Simulation summary

PdFePt3Ni3 (P-4m2) | MACE-MPA-0 (machine-learned potential) | volume 13.6 Å³/atom
Co<sub>2</sub>Cu<sub>2</sub>InAl (P-6m2) | PBE | volume 13.5 Å³/atom
SnSi<sub>11</sub> (P-4m2), (001) biaxial strain, ε = +2% | r2SCAN | volume 21.7 Å³/atom
LaYFe2O6 (R32) | PBE | volume 11.4 Å³/atom
Mg4Pr5Mn2 (Pbam) | PBE | volume 27.6 Å³/atom
Ba<sub>2</sub>MnHgS<sub>4</sub> (P4/mmm) | PET-OMat-S (machine-learned potential) | volume 30.5 Å³/atom
SnZnS2 (P4/mmm) | PBEsol | volume 19.8 Å³/atom
PtGe<sub>3</sub>Se<sub>3</sub>Te (P4/mmm), -2% uniaxial strain parallel to [110] | PBEsol | volume 20.8 Å³/atom
half-Heusler yttrium palladium bismuthide | r2SCAN | volume 25.0 Å³/atom
Ga<sub>2</sub>NAs (P3m1), +1% uniaxial strain parallel to [11-20] | PBE | volume 17.5 Å³/atom
mercury(II) telluride (P3<sub>2</sub>21) | PBEsol | volume 29.9 Å³/atom; vs observed: HgTe (F-43m): volume = 33.70 Å³/atom (diffraction)
galena (lead sulphide) (Fm-3m), at a pressure of 8 GPa | PBE | volume 24.0 Å³/atom; vs observed: PbS (Fm-3m) at ambient pressure: volume = 25.86 Å³/atom (120 K, diffraction)
MoTiSr<sub>2</sub>BaO<sub>8</sub> (R3m) | PET-OMAD-S (machine-learned potential) | volume 15.4 Å³/atom
ScInN<sub>2</sub> (C2/m) | PBEsol | volume 11.9 Å³/atom
Co<sub>10</sub>Pd<sub>5</sub>Ni (Pm) | SevenNet-0 (machine-learned potential) | volume 12.5 Å³/atom
SiGe (P6<sub>3</sub>mc) | PBE | volume 22.1 Å³/atom
CoPt<sub>2</sub>Ni (R3m) | EAM (force field) | volume 13.1 Å³/atom
GeSiO<sub>4</sub> (Cmmm), +2% uniaxial strain parallel to [010] | PBEsol | volume 8.8 Å³/atom
NiCu<sub>5</sub> (P4/mmm) | PBE | volume 11.6 Å³/atom
ZnPbPAs (P3m1) | PBE+D3 | volume 25.4 Å³/atom
wurtzite gallium monophosphide (P6<sub>3</sub>mc), (10-10) biaxial strain, ε = -0.8% | SevenNet-0 (machine-learned potential) | volume 20.7 Å³/atom; vs observed: unstrained GaP (F-43m): volume = 20.24 Å³/atom (diffraction)
monoclinic Al1 As4 Ga2 In1 (Cm) | MACE-MPA-0 (machine-learned potential) | volume 25.2 Å³/atom
CrPt<sub>2</sub>CoO<sub>4</sub> (P-1), (010) biaxial strain, ε = +2.4% | PET-OMat-S (machine-learned potential) | volume 11.4 Å³/atom
PbSnSbCl (R3m), +2% biaxial strain in the (0001) plane | r2SCAN | volume 31.5 Å³/atom